Simulation summary

According to PBEsol, Sr2Ti2Sb2OF2 (space group I4/mmm) has a formation energy of -2.29 eV atom⁻¹.
According to PBEsol, Ni₃Fe (space group I4/mmm, No. 139) has a formation energy of -0.07 eV atom⁻¹.
According to WC, LaPd₆Bi (space group P4/mmm, No. 123) (remark: doubtful: it includes the strain energy of another functional's geometry) has a formation energy of -0.50 eV atom⁻¹.
According to r2SCAN, Zr₅Tl (space group P6̄2m, No. 189) has a formation energy of -0.04 eV atom⁻¹.
At the r2SCAN level, V2AlC MAX phase (space group P63/mmc) shows a formation energy of -0.62 eV atom⁻¹. When it is measured, the formation enthalpy is -188.3 kJ/mol (298 K, from measured equilibrium temperature).
According to WC, Pt₅Co₂SiGe₃ (space group P3m1, No. 156) (remark: doubtful: it includes the strain energy of another functional's geometry) has a formation energy of -0.20 eV atom⁻¹.
According to HSE06, Cu₂HgGeS₂Te₂ (space group Fmm2, No. 42) (remark: doubtful: it includes the strain energy of another functional's geometry) has a formation energy of -0.26 eV atom⁻¹.
At the MS2 level, Al3B3Sb4As2 (space group P3m1) shows a formation energy of 0.17 eV atom⁻¹.
According to PBEsol, Ba₂GaSe₄ (space group P2₁/c, No. 14) has a formation energy of -1.45 eV atom⁻¹.
At the r²SCAN+rVV10 level, Mo2SSe3 (space group P1) shows a formation energy of -0.69 eV atom⁻¹.
At the PBEsol level, Sc4NbP5 (space group Immm) shows a formation energy of -1.39 eV atom⁻¹.
According to rev-vdW-DF2, GeTe (space group Pmma, No. 51) has a formation energy of 0.05 eV atom⁻¹. In the lab, GeTe (R3m) shows a formation enthalpy of -7.8 kcal/mol (298 K).
At the r2SCAN level, Pt2PSb2Cl (space group P21) shows a formation energy of -0.44 eV atom⁻¹.
According to PBEsol+D3, CsK2Au3Sb2 (space group R-3m) has a formation energy of -0.34 eV atom⁻¹.
At the TM level, TaMn4Au (space group F-43m) shows a formation energy of 0.01 eV atom⁻¹.
According to BLYP, Ga₄Al₄P₅As₃ (space group Pmm2, No. 25) (remark: doubtful: it includes the strain energy of another functional's geometry) has a formation energy of -0.59 eV atom⁻¹.
At the SOGGA level, VCr₂Mn₃ (space group P4/mmm, No. 123) (remark: doubtful: it includes the strain energy of another functional's geometry) shows a formation energy of -0.08 eV atom⁻¹.
According to PBE, ScMn6Sn4Ge2 (space group P6/mmm) has a formation energy of -0.20 eV atom⁻¹.
At the r2SCAN level, YCu₂Sn₂ (space group P4/nmm, No. 129) shows a formation energy of -0.38 eV atom⁻¹.
According to r2SCAN, B₄NP₂Sb (space group P3m1, No. 156) has a formation energy of 0.13 eV atom⁻¹.
At the PBEsol level, Hg₂ZnSTe₂ (space group I4̄m2, No. 119) shows a formation energy of -0.22 eV atom⁻¹.
According to r2SCAN, Rh₄Ni₃ (space group Cm, No. 8) (remark: doubtful: it includes the strain energy of another functional's geometry) has a formation energy of 0.04 eV atom⁻¹.
According to rVV10, C₁₄H₁₀N₄Se₄ (space group P1̄, No. 2) has a formation energy of 0.09 eV atom⁻¹.
At the r2SCAN level, NaGaAs (space group C2/m, No. 12) shows a formation energy of -0.51 eV atom⁻¹.